{"formula": "21R-carborundum", "sg": "R3m", "case": "+2% biaxial strain in the (0001) plane", "xc": "GFN1-xTB (tight binding)", "V/N [Å³/atom]": 11.7, "experiment": "unstrained SiC (P3m1): volume 10.35 Å³/atom (diffraction)"}
{"formula": "MoSeTe", "sg": "R3m", "case": "+4.5% shear strain between [1-100] and [11-20]", "xc": "vdW-DF2", "lowest optical phonon frequency at Γ (imaginary shown as negative) [cm⁻¹]": 117.9}